DFT results

crystal	symmetry	system	method	remark	result	experiment
NiZnS2	C2/m	-	PW91	doubtful	density of states within about 0.2 eV of the Fermi level 0.306 states/eV per atom	-
InGaBSb3	P3m1	-	RPBE	-	calculated band gap 0.00 eV	-
In2GaAlO6	P-6m2, No. 187	-1.5% (0001) biaxial strain	HSE06@PBE	-	calculated smallest direct gap 3.946 eV	-
V3WO8	P1, No. 1	at the lattice parameters of Hf3WO8	HSE03	-	magnetic moment 0.42 μB per atom	-
Cs2HgS2	Pbam, No. 55	-	HSE06@PBE	-	calculated band gap 3.28 eV	-
magnesium germanium nitride	P3m1, No. 156	+2% (0001) biaxial strain	RPBE	without LO-TO splitting	highest zone-center phonon 747 cm⁻¹	-
tin diselenide	-	isolated sheet, strained -1.5% along both in-plane axes	PBE	without LO-TO splitting	highest zone-center phonon 260 cm⁻¹	-
NbMoS2Se2	-	isolated sheet	PBEsol	-	density of states within about 0.2 eV of the Fermi level 0.680 states/eV per atom	-
Ti3Ag5	P4/mmm, No. 123	-	PBEsol	-	density 8.581 g/cm³; mean distance to the nearest neighbour 2.788 Å; lattice constant a 3.368 Å; lattice constant c 11.65 Å; mean distance from the Ag site to its first shell of neighbours 2.891 Å	-
HfZrS3Se	P3m1, No. 156	+1.2% (0001) biaxial strain	HSE06@PBE	-	calculated band gap 1.45 eV	-
MgZn3O4	P3m1, No. 156	+3% (0001) biaxial strain	HSE06@PBE	-	calculated smallest direct gap 2.779 eV	Mg0.25Zn0.75O (alloy, wurtzite, P63mc): band gap 3.8 eV (film, 300 K, optical absorption)
Mg2ZrTiO6	P4/mmm, No. 123	-	r2SCAN	-	volume 12.4 Å³ per atom	-
HgIn	R-3m, No. 166	+1.2% (0001) biaxial strain	PBEsol	-	lowest optical phonon at the zone centre (negative if imaginary) 65.19 cm⁻¹	-
In2Ga2SSe3	P3m1, No. 156	-1.2% (0001) biaxial strain	HSE06@PBE	-	calculated smallest direct gap 1.494 eV	-
ZrGeN2	R-3m, No. 166	-	MACE-MPA-0 (machine-learned potential)	-	lowest optical phonon at the zone centre (negative if imaginary) -258.4 cm⁻¹	-
GeSi2O6	C2	+2% uniaxial strain along [001], other dimensions held	PET-OMat-S (machine-learned potential)	-	energy relative to the unstrained cell 1.640 meV/atom; uniaxial stress, positive in tension 1.893 GPa	-